Simulation summary

rhombohedral Bi2Se3 (R-3m) was studied in PBE, where its atomic volume equals 32.1 Å³/atom. Experiment gives Bi2Se3 (R-3m) a volume of 28.38 Å³/atom (diffraction).